According to r2SCAN0, cubic MnV2O4 has an E_form of -2.9 eV atom⁻¹.

At the r2SCAN0 level, nickel titanium austenite shows an E_form of -0.5 eV atom⁻¹. When it is measured, the formation enthalpy is -15.9 kcal/mol, or -0.345 eV/atom (CsCl type, 298 K).

At the r2SCAN meta-GGA level, Ba12Pd6Sn (Im-3) shows an E_form of -0.5 eV atom⁻¹.

At the r2SCANh level, Ti2Ag (I4/mmm) shows an E_form of 0.0 eV atom⁻¹. In the lab, it shows a formation enthalpy of -6.901 kJ/mol (powder, direct synthesis calorimetry).

According to r2SCAN meta-GGA, Sm3DyN4 (Pm-3m) has an E_form of -1.8 eV atom⁻¹.

At the r2SCAN0 level, Heusler Fe2VSn shows an E_form of 0.1 eV atom⁻¹.

At the r2SCAN+rVV10 level, Ba8SbP4 (F-43m) shows an E_form of -1.1 eV atom⁻¹.

According to r2SCAN meta-GGA, Ba2YbTaO6 (R-3) has an E_form of -3.4 eV atom⁻¹.

According to r2SCAN meta-GGA, Sm3SbO3 (C2/m) has an E_form of -3.0 eV atom⁻¹.

At the r2SCAN meta-GGA level, Cs2BiF6 (Fm-3m) shows an E_form of -2.6 eV atom⁻¹.

According to revTPSS, chalcostibite copper antimony disulfide has an E_form of -0.2 eV atom⁻¹. In experiments on it, the formation enthalpy is -126.9 kJ/mol (powder, 298 K, EMF with a Cu+ solid electrolyte).

At the r2SCAN+U level, Bi2MnTeO8 (C2/m) shows an E_form of -1.3 eV atom⁻¹.

At the rev-vdW-DF2 level, orthorhombic ZnSb (Pbca) shows an E_form of 0.0 eV atom⁻¹. In the lab, it shows a formation enthalpy of -14 kJ/mol (orthorhombic Pbca).

According to r2SCAN meta-GGA, Ca5TaN4F2 (Amm2) has an E_form of -2.0 eV atom⁻¹.

At the r2SCAN meta-GGA level, Rb2KNp2O7 (P21) shows an E_form of -2.8 eV atom⁻¹.

At the r2SCAN meta-GGA level, V3Co2Pt2 (Cmmm) shows an E_form of -0.3 eV atom⁻¹.

According to r2SCAN meta-GGA, Tb2Mg (I4/mmm) has an E_form of -0.1 eV atom⁻¹.

At the PBE0 level, hexagonal MnPtGa shows an E_form of -0.8 eV atom⁻¹.

According to r2SCAN meta-GGA, Y3ReC3 (Cmcm) has an E_form of -0.5 eV atom⁻¹.

According to r2SCAN+U, TbVO3 (P21/c) has an E_form of -3.3 eV atom⁻¹.

At the r2SCAN meta-GGA level, Ba3AlO4 (Pnma) shows an E_form of -2.9 eV atom⁻¹.

According to r2SCAN meta-GGA, La6GeN4 (Cmcm) has an E_form of -1.3 eV atom⁻¹.

At the r2SCAN+rVV10 level, Ba12As5N2 (C2/m) shows an E_form of -1.0 eV atom⁻¹.

At the MS2 level, Heusler Ru2HfSn (Fm-3m) shows an E_form of -0.7 eV atom⁻¹.

According to r2SCAN+rVV10, a random alloy of Sn0.938Rh0.062S (Pnma) (remark: The cell didn't keep the structure that is given, since its layers have bonded to each other (one Rh-S contact between them has closed from 3.23 to 2.38 Å), so its values are those of a distorted form) has an E_form of -0.5 eV atom⁻¹.

At the r2SCAN meta-GGA level, Y4N2S (C2/m) shows an E_form of -1.7 eV atom⁻¹.

At the r2SCAN0 level, Pt2B (P63/mmc) shows an E_form of -0.3 eV atom⁻¹.

At the MS2 level, blue gold (AuIn2) shows an E_form of -0.3 eV atom⁻¹. Experiment gives AuIn2 (Fm-3m) a formation enthalpy of -18 kcal/mol (298.15 K).

According to r2SCAN0, rocksalt titanium monocarbide (Fm-3m) has an E_form of -1.0 eV atom⁻¹. Measurements on it find a formation enthalpy of -184.5 kJ/mol (298 K).

At the r2SCAN meta-GGA level, Li2V2SeS3 (P3m1) shows an E_form of -1.3 eV atom⁻¹.